First-principles data

## pyrochlore Gd₂Mo₂O₇
r2SCAN results
remark: the magnetic order is undecided
largest atomic moment: 6.85 μB
magnetisation: 1.51 T
size of the spin polarisation at Fermi level: 100 %
lead of parallel spins over the best other order: 0.0 meV per magnetic atom
expt.: ordered moment = 5.7 μB (for Gd, 1.7 K, neutron powder diffraction), saturation moment per atom = 1.436 μB (cubic pyrochlore, powder, 2.5 K, magnetisation)

## Cr2Th3N6 (space group I4/mmm)
r2SCAN results
largest atomic moment: 1.74 μB
magnetisation: 0.00 T
size of the spin polarisation at Fermi level: 0.00 %
lead of parallel spins over the best other order: -98 meV per magnetic atom